Compound; Symmetry; Case; Functional; Result; experiment
CsAgH2; I-42d; -; DFT-HSE06; volume per atom 19.9 Å³ per atom; -
VClF2; #9; transition: Curie; r2SCAN+U fit to orders; "Curie-Weiss temperature from energy mapping 83 K; spin-wave bandwidth (total-energy mapping method) 43 meV; spin stiffness D (fit to magnetic orderings) 37 meV Å²"; -
YLuCl6; #38; -; DFT-r2SCAN; net spin moment 0.00 μB per atom; -
CdLuSbTe; #156; -; DFT-HSE06; calculated bandgap 1.10 eV; -
Li3FeN2; Ibam; -; DFT-r2SCAN; "maximum local magnetic moment 2.97 μB; net magnetization 0.00 T; energy of the lowest non-ferromagnetic order relative to the ferromagnetic state -747 meV per magnetic atom"; -
TlAgTe; Pnma; -; HSEsol; volume per atom 27.1 Å³ per atom; volume 27.44 Å³/atom (diffraction)
3C-SiC; F-43m; -; DFT-PBE; "shear modulus μ 186 GPa; Young modulus 432 GPa"; shear modulus 168 GPa (β, ZnS type), Young's modulus 410 GPa (β, whisker)
Ti2MoSi6; C222; compare: mixture; DFT-PBE; "equilibrium volume V0 (GGA-PBE) 13.93 Å³ per atom; ΔEf (PBE) -0.543 eV per atom"; -
NpNaGeO6; #149; -; DFT-r2SCAN; "calculated density 5.97 g cm⁻³; decomposition energy ΔEd (compound minus competing phases) 213 meV/atom; atomisation energy per atom 5.06 eV per atom"; -
CrDyO3; #62; -; DFT-PBE; "shear modulus μ 94.1 GPa; Young modulus 243 GPa"; -
Ba3Sr2As4; Cmc21; -; DFT-r2SCAN; volume per atom 33.2 Å³ per atom; -
Mg(ClO4)2·4H2O; C2/m; -; r2SCAN+rVV10; calculated bandgap 6.21 eV; -